DFT results

crystal, space group, system, theory, remark, result, observed
trigonal Se, P3₂21, "under uniaxial strain of -4.5% in the [11̄00] direction, other dimensions fixed", PBE+D3(BJ), -, "calculated direct gap E_g,dir 0.307 eV", unstrained Se (P3221): smallest direct gap = 1.95 eV (at an unstated temperature)
3C-SiC, -, -, rSCAN, doubtful: it includes the strain energy of another functional's geometry, formation enthalpy -0.36 eV/atom, "formation enthalpy = -65.3 kJ/mol (cubic, beta, 298.15 K)"
ZnSiN₂, R3m, -, GW (G0W0 from PBE), -, "calculated direct gap E_g,dir 1.990 eV", -
VWO₅, Amm2, -, PET-OMat-S (machine-learned potential), -, atomic volume 13.3 Å^3/atom, -
HfMn₂, P6₃/mmc, under biaxial strain of +2% in the (112̄0) plane, DFT-LDA, -, lattice strain Δd/d_0 of the (112̄0) planes -2.570 %, -
cubic PbZrO₃, Pm3̄m, -, revTPSS, doubtful, hole effective mass (harmonic mean over directions) 0.453 mₑ, -
TaNbC2, P4/mmm, -, optB86b-vdW, -, DOS within ~0.2 eV of E_F 0.343 states/eV per atom; Fermi velocity averaged over the Fermi surface 8.476 10⁵ m/s; Voigt–Reuss–Hill shear modulus 213.8 GPa; VRH-averaged elastic modulus E 524.9 GPa; elastic stiffness coefficient c11 593.5 GPa; elastic stiffness coefficient c12 236.0 GPa, -
GeSi₃O₈, P321, -, rigid-ion Morse (force field), -, atomic volume 17.6 Å^3/atom, -